At the r2SCAN+rVV10 level, the scandium niobium zirconium fluoride ScNbZr₂F₆ (space group Amm2, no. 38) (P = 1.5 GPa) shows a volume per atom of 14 Å3/atom.
At the DFT-PBEsol level, CdZnSSe (space group P3m1) (-1% biaxial strain in the (0001) plane) shows a volume per atom of 24 Å3/atom.
Experiment gives unstrained ZnS (F-43m) a volume of 19.09 Å³/atom (diffraction). According to DFT-PBEsol, cubic ZnS (-0.5% (001) biaxial strain) has a volume per atom of 19 Å3/atom.
According to DFT-PBE, the beryllium zinc sulfide BeZnS₂ (space group R3̄m, no. 166) has a volume per atom of 14 Å3/atom.
According to DFT (LDA), Sn₄SeSTe₂ (space group P4/mmm, no. 123) has a volume per atom of 28 Å3/atom.
At the DFT-PBE level, the vanadium chromium iridium boride VCrIr₂B₂ (space group P6̄2m, no. 189) shows a volume per atom of 11 Å3/atom.
At the PET-MAD-S 1.6 (machine-learned potential) level, BaSnZr2O6 (space group Pmm2) (+1% biaxial strain in the (001) plane) shows a volume per atom of 15 Å3/atom.
At the MACE-MPA-0 (machine-learned potential) level, the K-Na-In-Al compound KNa₃In₂Al₂ (space group P4̄m2, no. 115) ([110] axis strained uniaxially by +0.5%) shows a volume per atom of 25 Å3/atom.
At the rVV10 level, ZrMo3Te8 (space group Pm) shows a volume per atom of 27 Å3/atom.
According to CHGNet 0.3.0 (machine-learned potential), Be2MgZn2O5 (space group Cm) (+1.5% biaxial strain in the (001) plane) has a volume per atom of 10 Å3/atom.
When Ru (P63/mmc) is measured, the volume is 13.57 Å³/atom (diffraction). At the LAK level, Ru (space group Fm3̄m, no. 225) shows a volume per atom of 14 Å3/atom.
When ZnTa2O6 (Pbcn) at ambient pressure is measured, the volume is 11.32 Å³/atom (diffraction). According to DFT-PBEsol, the zinc tantalum oxide ZnTa₂O₆ (space group C2/m, no. 12) (P = 5 GPa) has a volume per atom of 12 Å3/atom.
At the Stillinger-Weber (force field) level, Cd₂Zn₃S₄Se (space group R3m, no. 160) shows a volume per atom of 22 Å3/atom.
According to SevenNet-l3i5 (machine-learned potential), TeTiO4 (space group Cmmm) has a volume per atom of 12 Å3/atom.
At the DFT-PBEsol level, the cadmium mercury selenide CdHgSe₂ (space group Pmn2₁, no. 31) shows a volume per atom of 29 Å3/atom.
Measurements on unstrained SrSnO3 (Pnma) find a volume of 13.13 Å³/atom (diffraction). At the rigid-ion Morse (force field) level, the strontium tin oxide SrSnO₃ (space group Imma, no. 74) (-0.75% (001) biaxial strain) shows a volume per atom of 13 Å3/atom.
At the DFT-PBEsol level, ZrSi₄Ge₅ (space group Imm2, no. 44) shows a volume per atom of 23 Å3/atom.
According to PBE+U, Bi2Fe2Al2O9 (space group Pbam) has a volume per atom of 13 Å3/atom.
According to PET-OMat-S (machine-learned potential), the hafnium tungsten oxide HfWO₅ (space group Pm, no. 6) has a volume per atom of 14 Å3/atom.
At the PET-OMat-S (machine-learned potential) level, H₂PbCo₂As₂O₁₀ (space group C2/m, no. 12) shows a volume per atom of 11 Å3/atom.
According to DFT-PBEsol, RuCo2NiSi8 (space group P4/mmm) has a volume per atom of 13 Å3/atom.
According to PET-OMAD-S (machine-learned potential), the scandium indium aluminum nitride ScInAlN₃ (space group Cm, no. 8) (-2.4% (001) biaxial strain) has a volume per atom of 13 Å3/atom.
According to PET-OMAD-S (machine-learned potential), the platinum palladium germanide Pt₃PdGe₄ (space group Pm, no. 6) has a volume per atom of 16 Å3/atom.
According to DFT-PBEsol, ZrMoC2 (space group P4/mmm) (+0.75% biaxial strain in the (001) plane) has a volume per atom of 11 Å3/atom.
According to PET-OMat-S (machine-learned potential), GeSi₇C₈ (space group R3m, no. 160) (+0.8% (0001) biaxial strain) has a volume per atom of 11 Å3/atom.
At the DFT-PBE level, the zirconium tantalum niobium nitride ZrTaNbN₃ (space group C2/c, no. 15) ([001] axis strained uniaxially by -0.5%) shows a volume per atom of 11 Å3/atom.
According to DFT-PBE, Sr2NbTiO6 (space group P4/mmm) has a volume per atom of 13 Å3/atom.
According to PBE+D3(BJ), TlGaSeTe (space group P6̄m2, no. 187) has a volume per atom of 30 Å3/atom.
Experimentally, CaHI (P4/nmm) has a volume of 24.70 Å³/atom (diffraction). At the PET-OMAD-S (machine-learned potential) level, CaHI (space group P6₃/mmc, no. 194) shows a volume per atom of 21 Å3/atom.
According to DFT-PBEsol, the lead aluminum tin oxide PbAl₂SnO₆ (space group Fm3̄m, no. 225) has a volume per atom of 10 Å3/atom.
At the DFT-r2SCAN level, La2Rh2In (space group P4/mbm) shows a volume per atom of 23 Å3/atom.
According to PBE+D3(BJ), the tantalum platinum selenide TaPt₃Se₈ (space group P2/m, no. 10) (+1.2% (100) biaxial strain) has a volume per atom of 21 Å3/atom.